DFT results

According to r2SCAN, Ta7Si2N10 (space group P63/mmc) has a density of 11.88 g/cm³, an energy above competing phases of 51 meV/atom, a cohesive energy of 7.23 eV/atom and a states at Fermi level of 0.18 per eV per atom.
At the r²SCAN+rVV10 level, chalcopyrite CuAlS2 (space group I-42d) shows a density of 3.53 g/cm³, an energy above competing phases of -53 meV/atom and a cohesive energy of 4.48 eV/atom. In experiments on CuAlS2 (I-42d), the density is 3.47 g/cm³ (chalcopyrite).
According to r2SCAN, Ti2Mn3Al(021) surface (space group C2/m) has a surface energy of 1.82 J/m2.
According to r²SCAN+DMFT at 600 K with a fixed double counting, Ti2FePd (space group Fm-3m) (double counting: fixed, bands: r2scan, kelvin: 600) has a magnetic ions' share of the states at the poorer edge of the gap by DMFT, taken as 0 if there is no gap or a wide band sets it of 0.00 %.
At the r2SCAN level, YCo4Si (space group P-6m2) shows a largest atomic moment of 1.85 μB, a magnetisation of 0.79 T, a size of the spin polarisation at Fermi level of 34 % and a lead of parallel spins over the best other order of 59.2 meV per magnetic atom. Experiment gives YCo4Si (alloy, P6/mmm) a saturation moment per atom of 0.4491 μB (5 K, SQUID saturation magnetisation). Experiment gives YCo4Si (hexagonal CaCu5-type, P6/mmm) an ordered moment of 0.56 μB (for Co, 5 K, powder neutron diffraction).
According to r2SCAN, Nd2PdPb (space group Pnma) has a volume of 28.3 Å³/atom.
According to PBEsol+DMFT at 600 K with a fixed double counting, paramagnetic, TiV2Mn4Ga (space group I4/mmm) (double counting: fixed, kelvin: 600) has a paramagnet's gap by DMFT of 0.0 eV, a mass enhancement by DMFT of 2.00, an electronic heat capacity coefficient γ by DMFT, per formula unit of 73.3 mJ/(mol K²), a paramagnet's largest lasting local moment along one axis by DMFT of 0.90 μB and a largest instantaneous local moment along one axis by DMFT of 2.17 μB.
According to r2SCAN, Sr3O2 (space group I4/mmm) has a net magnetic moment of 0.00 μB/atom.
According to r²SCAN+U, Fr2BiCu3F11 (space group Pm) has a formation energy of -2.31 eV/atom.
At the r²SCAN+rVV10 level, ZnFe2Te4 (space group I-4) shows a net magnetic moment of 0.00 μB/atom.
According to r2SCAN, InNbO3 (space group Pca21) has a theoretical band gap of 1.00 eV.
According to r2SCAN, CuW2O6 (space group P1) has a volume of 13.6 Å³/atom.
According to r2SCAN, CsBaSi2NH6F22 (space group P1) has a formation energy of -2.33 eV/atom.
According to r²SCAN+U, NiAl5O6(OH)6 (space group Pmn21) has a bulk modulus of 146 GPa.
According to r2SCAN, manganese ditelluride (space group P-3m1) has a volume of 27.3 Å³/atom. In the lab, MnTe2 (Pa-3) shows a volume of 27.89 Å³/atom (diffraction).
At the r2SCAN level, Ni3AlSn (space group P63/mmc) shows a volume of 13.8 Å³/atom.
According to r²SCAN+rVV10, cobalt(II) bromide (space group Pna21) has a density of 4.30 g/cm³, an energy above competing phases of 36 meV/atom and a cohesive energy of 3.22 eV/atom. In the lab, CoBr2 (P-3m1) shows a cohesive energy of 2.99 eV per atom (heats of formation). In the lab, CoBr2 (hexagonal, P-3m1) shows a density of 4.91 g/cm³ (298 K).
At the r2SCAN level, FeCo3Rh4Si4 (space group Pm) shows a theoretical band gap of 0.00 eV.
At the r2SCAN level, Mn3IrCu3Te (space group C2/m) shows a shear modulus of 42 GPa and a Young's modulus of 113 GPa.
According to r2SCAN, Zr2TiMo5N3 (space group P4/mmm) has a formation energy of -1.02 eV/atom.
According to r2SCAN, YMnZr2N4 (space group R3m) has a shear modulus of 102 GPa and a Young's modulus of 260 GPa.
At the r2SCAN level, C15b Laves phase MgCu4Sn(100) surface shows a surface energy of 1.36 J/m2.
At the r2SCAN level, Ta3Ni2Ga (space group C2/m) (remark: the magnetic order is undecided) shows a net magnetic moment of 0.01 μB/atom.
According to r²SCAN+rVV10, Ge5Te3 (space group Cmcm) has a formation energy of 0.02 eV/atom.